Simulation summary

crystal	symmetry	case	measured	functional	remark	result
HfNiGe2Si2	#5	at 5 GPa	-	PBEsol	-	lattice parameter along the a axis 4.888 Å; cell length b 8.060 Å; c 5.080 Å; mass density 8.301 g/cc; mean nearest-neighbour (NN) spacing 2.615 Å
rubidium vanadium fluoride (Rb2VF5)	#63	-	-	PBE+U	-	lattice parameter along the a axis 6.291 Å; cell length b 14.65 Å; c 6.716 Å
iridium platinum silicide (IrPt3Si4)	#6	biaxially strained by -1.5% in the (001) plane	-	PBE	-	lattice parameter along the a axis 5.458 Å; cell length b 3.563 Å; c 6.103 Å; mass density 12.45 g/cc; mean nearest-neighbour (NN) spacing 2.419 Å; distance from iridium to the closest atom in its first coordination shell 2.412 Å
ZrSnS2Se2	C2	-3% uniaxial strain along [010]	-	PBE	-	lattice parameter along the a axis 8.779 Å; cell length b 10.23 Å; c 6.183 Å; mass density 3.595 g/cc; mean nearest-neighbour (NN) spacing 2.467 Å; distance from selenium to the closest atom in its first coordination shell 2.552 Å
Na2VMo2O8	P-1	-	-	PBE+U	-	lattice parameter along the a axis 5.184 Å; cell length b 5.903 Å; c 6.266 Å
MnFeCo6 intermetallic	#123	-	-	PBEsol	doubtful	lattice parameter along the a axis 3.461 Å; c 6.947 Å; mass density 9.267 g/cc; mean nearest-neighbour (NN) spacing 2.437 Å; distance from cobalt to the closest atom in its first coordination shell 2.433 Å; largest Co–ligand distance in the first coordination shell 2.470 Å
ordered MgSe0.25Te0.75	#156	biaxially strained by -1% in the (0001) plane	-	LDA	-	lattice parameter along the a axis 4.388 Å; c 14.53 Å; mass density 3.831 g/cc; mean nearest-neighbour (NN) spacing 2.668 Å; distance from selenium to the closest atom in its first coordination shell 2.542 Å; largest Se–ligand distance in the first coordination shell 2.619 Å
YFe2NiZn2 intermetallic	#191	-	-	PBE	-	lattice parameter along the a axis 8.756 Å; c 4.188 Å
α-Si3N4	P31c	-0.8% uniaxial strain along [11-20]	unstrained Si3N4 (α, P31c): a = 7.75, c = 5.618 Å, density 3.2 g/cm³ (ceramic, hot pressed)	PBE	-	lattice parameter along the a axis 7.806 Å; c 5.668 Å; mass density 3.131 g/cc; mean nearest-neighbour (NN) spacing 1.737 Å; distance from silicon to the closest atom in its first coordination shell 1.731 Å; largest Si–ligand distance in the first coordination shell 1.760 Å
barium strontium iridium oxide (BaSrIrO4)	#107	biaxially strained by -2.4% in the (001) plane	-	PBEsol	-	lattice parameter along the a axis 3.839 Å; c 13.06 Å; mass density 8.302 g/cc; mean nearest-neighbour (NN) spacing 2.144 Å; distance from barium to the closest atom in its first coordination shell 2.541 Å; largest Ba–ligand distance in the first coordination shell 2.843 Å
magnesium hafnium titanium oxide (Mg4HfTiO8)	#17	-	-	r2SCAN	-	lattice parameter along the a axis 6.042 Å; cell length b 6.072 Å; c 8.500 Å; mass density 4.809 g/cc; mean nearest-neighbour (NN) spacing 1.975 Å; distance from hafnium to the closest atom in its first coordination shell 2.020 Å
lead tin zinc sulfide (Pb3Sn2ZnS6)	#99	at 1.5 GPa	-	r2SCAN	-	lattice parameter along the a axis 4.100 Å; c 17.26 Å; mass density 6.391 g/cc; mean nearest-neighbour (NN) spacing 2.634 Å; distance from tin to the closest atom in its first coordination shell 2.706 Å; largest Sn–ligand distance in the first coordination shell 2.900 Å
Fe2Ni intermetallic	#139	-	-	PBE	-	lattice parameter along the a axis 2.489 Å; c 11.09 Å; mass density 8.235 g/cc; mean nearest-neighbour (NN) spacing 2.489 Å
In3PAsSb	#8	-	-	PBEsol	-	lattice parameter along the a axis 14.41 Å; cell length b 4.343 Å; c 6.141 Å; mass density 5.463 g/cc; mean nearest-neighbour (NN) spacing 2.605 Å; conventional unit cell angle β 115.2 °
orthorhombic GeS	Pnma	-	a = 10.44, b = 3.65, c = 4.3 Å (diffraction, on the paper's own axes), density 4.24 g/cm³ (orthorhombic)	rev-vdW-DF2	-	lattice parameter along the a axis 10.57 Å; cell length b 3.684 Å; c 4.279 Å; mass density 4.174 g/cc; mean nearest-neighbour (NN) spacing 2.460 Å; distance from sulfur to the closest atom in its first coordination shell 2.460 Å
sodium lithium fluoride (Na5LiF6)	#12	under uniaxial strain of -1.5% in the [100] direction	-	PBE	-	lattice parameter along the a axis 16.66 Å; cell length b 3.268 Å; c 5.654 Å; mass density 2.694 g/cc; mean nearest-neighbour (NN) spacing 2.249 Å; distance from fluorine to the closest atom in its first coordination shell 2.166 Å
barium strontium titanium oxide (BaSrTi2O6)	#160	biaxially strained by -0.75% in the (0001) plane	-	PBEsol	-	lattice parameter along the a axis 5.543 Å; c 13.76 Å; mass density 5.670 g/cc; mean nearest-neighbour (NN) spacing 2.066 Å; distance from barium to the closest atom in its first coordination shell 2.752 Å; largest Ba–ligand distance in the first coordination shell 2.841 Å
strontium hafnium tin oxide (Sr3Hf2SnO9)	#123	at 2.5 GPa	-	r2SCAN	-	lattice parameter along the a axis 4.080 Å; c 12.19 Å; mass density 7.223 g/cc; mean nearest-neighbour (NN) spacing 2.200 Å; distance from tin to the closest atom in its first coordination shell 2.014 Å; largest Sn–ligand distance in the first coordination shell 2.040 Å
Co5Pd intermetallic	#38	biaxially strained by +1.5% in the (001) plane	-	PBEsol	-	lattice parameter along the a axis 8.237 Å; cell length b 2.579 Å; c 12.84 Å; mass density 9.766 g/cc; mean nearest-neighbour (NN) spacing 2.446 Å; distance from cobalt to the closest atom in its first coordination shell 2.385 Å
high-temperature clinoenstatite (MgSiO3)	#15	biaxially strained by +0.75% in the (001) plane	unstrained MgSiO3 (enstatite, Pbca): density 3.2 g/cm³ (298 K)	PBE	-	lattice parameter along the a axis 10.27 Å; cell length b 8.920 Å; c 5.365 Å; mass density 2.951 g/cc; mean nearest-neighbour (NN) spacing 1.713 Å; distance from silicon to the closest atom in its first coordination shell 1.609 Å
scandium gallium aluminum nitride (ScGaAl2N4)	#111	biaxially strained by +0.8% in the (001) plane	-	PBEsol	-	lattice parameter along the a axis 4.547 Å; c 4.517 Å; mass density 3.994 g/cc; mean nearest-neighbour (NN) spacing 1.942 Å; distance from nitrogen to the closest atom in its first coordination shell 1.917 Å; largest N–ligand distance in the first coordination shell 2.055 Å
ordered W0.25Mo0.75S2	#25	biaxially strained by +1.2% in the (010) plane	-	PBE+D3(BJ)	-	lattice parameter along the a axis 3.187 Å; cell length b 12.04 Å; c 5.520 Å; mass density 5.709 g/cc; mean nearest-neighbour (NN) spacing 2.408 Å; distance from tungsten to the closest atom in its first coordination shell 2.406 Å
Cd4HgSSe4	R3m	at 2 GPa	-	PBEsol	-	lattice parameter along the a axis 4.230 Å; c 51.76 Å; mass density 6.200 g/cc; mean nearest-neighbour (NN) spacing 2.577 Å; distance from selenium to the closest atom in its first coordination shell 2.599 Å; largest Se–ligand distance in the first coordination shell 2.618 Å
lithium magnesium manganese oxide (LiMg2Mn3O8)	#160	biaxially strained by -1.2% in the (0001) plane	-	PBEsol	-	lattice parameter along the a axis 5.659 Å; c 14.63 Å; mass density 4.277 g/cc; mean nearest-neighbour (NN) spacing 1.912 Å; distance from manganese to the closest atom in its first coordination shell 1.885 Å; largest Mn–ligand distance in the first coordination shell 1.952 Å
indium gallium aluminum phosphide (In3Ga2AlP6)	#8	-	-	LDA	-	lattice parameter along the a axis 20.68 Å; cell length b 3.971 Å; c 6.890 Å; mass density 4.336 g/cc; mean nearest-neighbour (NN) spacing 2.385 Å; conventional unit cell angle β 109.4 °
sodium lanthanum hafnium oxide (NaLaHf2O6)	#121	-	-	PBEsol	-	lattice parameter along the a axis 5.632 Å; c 8.236 Å; mass density 7.815 g/cc; mean nearest-neighbour (NN) spacing 2.155 Å
Ni3Fe	I4/mmm	+2.4% biaxial strain in the (001) plane	-	PBEsol	-	lattice parameter along the a axis 3.568 Å; c 6.771 Å; mass density 8.935 g/cc; mean nearest-neighbour (NN) spacing 2.459 Å; distance from nickel to the closest atom in its first coordination shell 2.459 Å; largest Ni–ligand distance in the first coordination shell 2.523 Å
Pd2Ni2SiGe3	#6	biaxially strained by +1.2% in the (001) plane	-	PBE	-	lattice parameter along the a axis 5.713 Å; cell length b 3.512 Å; c 5.970 Å; mass density 7.987 g/cc; mean nearest-neighbour (NN) spacing 2.400 Å; distance from germanium to the closest atom in its first coordination shell 2.362 Å
TiVO4	Pnc2	-2.4% biaxial strain in the (100) plane	-	PBEsol	-	lattice parameter along the a axis 4.959 Å; cell length b 4.370 Å; c 5.308 Å; mass density 4.700 g/cc; mean nearest-neighbour (NN) spacing 1.853 Å; distance from vanadium to the closest atom in its first coordination shell 1.848 Å
Ga6AlN3As4	#160	biaxially strained by +1% in the (0001) plane	-	PBEsol	-	lattice parameter along the a axis 3.694 Å; c 63.30 Å; mass density 5.241 g/cc; mean nearest-neighbour (NN) spacing 2.163 Å; distance from nitrogen to the closest atom in its first coordination shell 1.926 Å; largest N–ligand distance in the first coordination shell 2.199 Å
tungsten oxide (WO3)	#129	-	a = 5.25, c = 3.915 Å (α (tetragonal), phase stable 720 to 900 C); WO3 (P21/c): density 7.16 g/cm³	PBE	-	lattice parameter along the a axis 5.366 Å; c 3.984 Å; mass density 6.712 g/cc; mean nearest-neighbour (NN) spacing 1.841 Å; largest O–ligand distance in the first coordination shell 1.914 Å
LaBiAl2O6	R32	-	-	PBEsol	-	lattice parameter along the a axis 5.369 Å; c 13.02 Å; mass density 7.630 g/cc; mean nearest-neighbour (NN) spacing 2.011 Å; distance from oxygen to the closest atom in its first coordination shell 1.905 Å; largest O–ligand distance in the first coordination shell 1.917 Å